Simulation summary

KScTi2O6 (space group I-42m), at 12 GPa; PBEsol; harmonic average of the effective mass of holes over crystal directions: 1.018 m_e
MnFeNi6 (space group P4/mmm), -1.2% biaxial strain in the (110) plane; PBEsol; net magnetization: 1.23 Bohr magnetons per atom
hexagonal Au₂Ba (space group P6/mmm, #191); PBEsol; formation energy: -0.67 eV atom⁻¹
Mo6Co7 (space group R-3m), +1.6% biaxial strain in the (0001) plane; PBEsol (remark: doubtful); strain energy E_s: 10.64 meV atom⁻¹
trigonal CdSSeZn (space group P3m1, #156); LDA; lowest zone-center optical phonon frequency (negative if imaginary): 44.07 cm-1
W2S3Te (space group P-6m2), P3m1 order with 15% unlike pairs; PET-MAD-S 1.6+D3(BJ) (machine-learned potential); bulk modulus B: 67 GPa
wurtzite GaN; GFN1-xTB (tight binding); V/N: 13.0 A^3/atom; vs measured: volume 11.52 Å³/atom (diffraction)
AuAgTl6 (space group R-3m); PBE (remark: doubtful); near-Fermi-level density of states (DOS, window half-width ≈ 0.2 eV): 0.446 states/eV per atom
cubic CoCuO₈Rh₄ (space group F4̄3m, #216), -1.5% uniaxial strain parallel to [001]; PBEsol; V/N: 10.7 A^3/atom
tetragonal AsNb (space group I4₁md, #109); PBE+D3(BJ)-ATM; VRH shear modulus G: 90.85 GPa; E_Hill: 232.2 GPa; elastic stiffness c11: 288.8 GPa; elastic stiffness c12: 155.9 GPa; elastic stiffness c13: 114.6 GPa; elastic stiffness c33: 240.3 GPa
monoclinic AuI₄Li (space group P2₁/c, #14), +1% (001) biaxial strain; LDA; harmonic average of the effective mass of holes over crystal directions: 0.823 m_e
TaVC2 (space group P4/mmm), on the lattice of TaNbC2; PET-OMat-S (machine-learned potential); elastic stiffness c44: 137.9 GPa; ν_H: 0.215; polycrystalline longitudinal sound velocity: 6.460 km s⁻¹; polycrystalline transverse sound velocity: 3.893 km s⁻¹; θ_D from elastic constants: 570.7 K
LaSb2As3 (space group P-6m2), +1.5% biaxial strain in the (10-10) plane, other dimensions held; PET-OMAD-S (machine-learned potential); strain energy E_s: 5.062 meV atom⁻¹; mean in-plane normal stress in the tension-positive convention: 2.052 GPa
orthorhombic CGeSiSn (space group Pmm2, #25); optB88-vdW; V/N: 19.0 A^3/atom
trigonal AgIr₃Ni₂ (space group P3m1, #156), same cell size and shape as RuIr₃Ni₂; PBEsol (remark: doubtful: the run may have ended in a false, metastable or unconverged electronic or spin state); net magnetization: 0.01 Bohr magnetons per atom
monoclinic C₂Si₉Sn (space group Cm, #8); PBEsol; V/N: 17.2 A^3/atom
rhombohedral BiGaIn₂O₆ (space group R3, #146); PBE; density ρ: 7.663 g/cm^3; mean nearest-neighbour distance: 2.104 Å; a-axis lattice constant: 5.574 Å; unit cell dimension c: 14.60 Å; ⟨d⟩ from the Bi site to its 6 NNs: 2.390 Å
trigonal Se₄SnTi (space group P3m1, #156), +2.25% uniaxial strain parallel to [0001]; PET-MAD-S 1.6+D3(BJ) (machine-learned potential); lowest zone-center optical phonon frequency (negative if imaginary): 20.23 cm-1
oldhamite (CaS), uniaxial ε_[001] = +2%, ε_⊥ = 0; WC; calculated smallest valence-to-conduction band gap at the same k-point: 3.190 eV; vs measured: unstrained CaS (Fm-3m): smallest direct gap 5.34 eV
tetragonal HfNbO₆Pb₂ (space group P4/mmm, #123); PBEsol; near-Fermi-level density of states (DOS, window half-width ≈ 0.2 eV): 0.434 states/eV per atom
monoclinic Li₂O₁₁V₄ (space group C2/m, #12); PBE+U; a-axis lattice constant: 15.11 Å; lattice parameter b: 3.567 Å; unit cell dimension c: 9.056 Å; conventional unit cell angle β: 124.8 degrees
hexagonal BN₂Sb (space group P6̄m2, #187); rVV10; near-Fermi-level density of states (DOS, window half-width ≈ 0.2 eV): 0.420 states/eV per atom
trigonal Pt₂S₆Sn (space group P3̄m1, #164), +1% (0001) biaxial strain; PET-OMat-S+D3(BJ) (machine-learned potential); V/N: 19.1 A^3/atom
monoclinic HfTa₂Te₈Zr (space group P2/m, #10), +1.2% uniaxial strain parallel to [010]; PBE+D3(BJ); near-Fermi-level density of states (DOS, window half-width ≈ 0.4 eV): 0.478 states/eV per atom; strain energy E_s: 1.055 meV atom⁻¹; uniaxial stress σ (positive in tension): 0.963 GPa